| compound | symmetry | system | experiment | method | remark | result |
|---|---|---|---|---|---|---|
| CSe3Zn | R-3c | - | - | mBJ | - | harmonic mean of the directional hole effective masses 0.582 m0 |
| SeZn | - | +2.25% equibiaxial strain in (001) | unstrained SeZn (F-43m): shear modulus 28.5 GPa (polycrystal); unstrained SeZn (sphalerite, F-43m): Poisson's ratio 0.28 (CVD material); unstrained SeZn (zincblende, F-43m): hole mass 0.6 m_e (300 K), Young's modulus 67 GPa | DFT-PBEsol | - | harmonic mean of the directional hole effective masses 0.203 m0; Hill-averaged shear modulus GH 28.39 GPa; polycrystalline Young's modulus (Hill) 73.69 GPa; E(ε) − E(0) 4.681 meV/atom; polycrystalline Poisson's ratio ν (Hill average) 0.298 |
| CdTe | - | +1.5% equibiaxial strain in (001) | unstrained CdTe (F-43m): hole mass 0.72 m_e | SCAN | - | harmonic mean of the directional hole effective masses 0.177 m0; E(ε) − E(0) 2.147 meV/atom; average of the two in-plane principal stresses (tension taken as positive) 0.569 GPa |
| CuGaS2 | R-3m | - | CuGaS2 (I-42d): hole mass 0.69 m_e (single crystal, Hall-effect analysis) | DFT-r2SCAN | - | harmonic mean of the directional hole effective masses 0.634 m0 |
| GaAl3As4 | P-43m | - | - | DFT (LDA) | - | harmonic mean of the directional hole effective masses 0.198 m0 |
| Ag2AlInTe4 | I-4 | - | - | r²SCAN+rVV10 | - | harmonic mean of the directional hole effective masses 0.256 m0 |
| AlN | - | +1% equibiaxial strain in (0001) | - | GLLB-SC | - | harmonic mean of the directional hole effective masses 0.720 m0 |
| AlB2N2P | P3m1 | - | - | LAK | doubtful | harmonic mean of the directional hole effective masses 0.366 m0 |
| ordered Mg0.25Cd0.75Te | P-43m | - | - | PBE+D3 | - | harmonic mean of the directional hole effective masses 0.232 m0 |
| ScInN2 | R-3m | - | - | DFT-PBE | - | harmonic mean of the directional hole effective masses 0.413 m0 |
| CaF2 | Fm-3m | - | - | GLLB-SC | - | harmonic mean of the directional hole effective masses 2.502 m0 |
| NaCl-type HRb | - | - | - | DFT-PBE | - | harmonic mean of the directional hole effective masses 0.963 m0; Hill-averaged shear modulus GH 8.55 GPa; polycrystalline Young's modulus (Hill) 20.51 GPa; C11 24.13 GPa; C12 5.03 GPa |
| 3C-SiC | F-43m | +1% biaxial strain in the (110) plane | unstrained SiC (3C, F-43m): hole mass 0.45 m_e | GFN1-xTB (tight binding) | - | harmonic mean of the directional hole effective masses 0.722 m0; E(ε) − E(0) 3.216 meV/atom; average of the two in-plane principal stresses (tension taken as positive) 4.510 GPa |
| defect chalcopyrite HgIn2Te4 | I-4 | - | - | DFT-r2SCAN | - | harmonic mean of the directional hole effective masses 0.182 m0 |
| cubic BaCl2 | - | under 4 GPa | - | DFT-PBEsol | - | harmonic mean of the directional hole effective masses 1.002 m0 |
| Al2InSb3 | I-4m2 | - | - | DFT-PBEsol | - | harmonic mean of the directional hole effective masses 0.116 m0 |
| CuAu-ordered InGaP2 | P-4m2 | -1% biaxial strain in the (001) plane | - | DFT-PBEsol | - | harmonic mean of the directional hole effective masses 0.162 m0; Hill-averaged shear modulus GH 40.28 GPa; polycrystalline Young's modulus (Hill) 103.1 GPa; C11 139.7 GPa; C12 33.24 GPa |
| cubic BaF2 | Fm-3m | - | - | optB88-vdW | doubtful | harmonic mean of the directional hole effective masses 4.006 m0 |
| oldhamite (CaS) | - | under 3 GPa | - | PW91 | - | harmonic mean of the directional hole effective masses 0.475 m0 |
| cristobalite-type BO4P | - | +1.5% equibiaxial strain in (001) | - | DFT (LDA) | doubtful | harmonic mean of the directional hole effective masses 2.371 m0 |
| zinc-blende GaP | F-43m | +1.6% biaxial strain in the (001) plane | unstrained GaP (sphalerite, F-43m): hole mass 0.67 m_e | revTPSS | - | harmonic mean of the directional hole effective masses 0.204 m0; E(ε) − E(0) 3.927 meV/atom; average of the two in-plane principal stresses (tension taken as positive) 2.062 GPa |
| rock-salt SSr | Fm-3m | +0.75% equibiaxial strain in (001) | - | PBE+D3(BJ) | - | harmonic mean of the directional hole effective masses 0.537 m0; E(ε) − E(0) 0.963 meV/atom; average of the two in-plane principal stresses (tension taken as positive) 0.974 GPa |
| BeS2Zn | P3m1 | +3% [0001] uniaxial strain | - | DFT-r2SCAN | - | harmonic mean of the directional hole effective masses 0.557 m0 |
| orthorhombic CaCl2 | Pnnm | - | - | DFT-PBE | - | harmonic mean of the directional hole effective masses 2.868 m0 |